First-principles data

Formula, Symmetry, Case, Theory, Result, experiment
CdSbO₃, No. 146, -, r2SCAN, electronic contribution to the dielectric constant from r2SCAN 5.33, -
α′-Ag₃In, -, -, r2SCAN, volume 18.3 Å3/atom, volume 17.79 Å³/atom (diffraction)
LaIrGe₃, No. 107, -, r2SCAN, mass density 9.12 g/cc; energy relative to competing phases -57 meV/atom; cohesive energy of the solid 5.31 eV atom⁻¹; DOS at E_F 0.28 per eV per atom, -
Zr₂Ti₃Os, No. 166, -, r2SCAN, net spin moment 0.00 μB per atom, -
RuMo₂Se₄, No. 2, "neutral molybdenum vacancy defect (Vac_Mo), Mo-rich", r2SCAN+rVV10, formation energy E_f 3.71 eV, -
La5Pb3, P63/mcm, -, r2SCAN+rVV10, net spin moment 0.36 μB per atom, -
Ag₂CdSiTe₂Se₂, No. 5, nickel interstitial (Niᵢ), "the study of a defect (r2SCAN+rVV10, against HSE06's band edges)", defect formation energy at mid-gap under the most favorable growth conditions 1.60 eV; midgap interstitial formation energy E_form relative to the elemental phase 1.01 eV, -
Sc3InO, Pm-3m, -, HSE06, calculated bandgap energy 0.00 eV, -
Ti₇NbC₈, No. 225, -, r2SCAN, volume 10.3 Å3/atom, -
Ca₃SbAs, No. 59, -, r2SCAN+rVV10, formation energy -1.30 eV atom⁻¹, -
uzonite (tetraarsenic pentasulfide), -, (010) surface plane, r2SCAN+rVV10, γ_surf 0.21 J/m2, -
BiIn4Te3, I4/mmm, -, r2SCAN+rVV10, volume 29.8 Å3/atom, -
Sr₂₃NiNb₄O₃₂, No. 1, -, r2SCAN, mass density 4.76 g/cc; energy relative to competing phases 101 meV/atom; cohesive energy of the solid 5.62 eV atom⁻¹, -
β-Ga2Se3, Cc, -, "an optimally tuned hybrid (PBE-based, with a spin-orbit correction)", calculated energy difference ΔE_g between the smallest direct and fundamental band gaps using the optimally tuned (OT) hybrid 0.00 eV, -
fergusonite lutetium niobate, No. 15, sodium interstitial (Naᵢ), "the study of a defect (r2SCAN, against HSE06's band edges)", defect formation energy at mid-gap under the most favorable growth conditions 1.20 eV; midgap interstitial formation energy E_form relative to the elemental phase 0.29 eV, -
Hf5GaSn3, P63/mcm, (11-22) surface, r2SCAN, work function 4.12 eV, -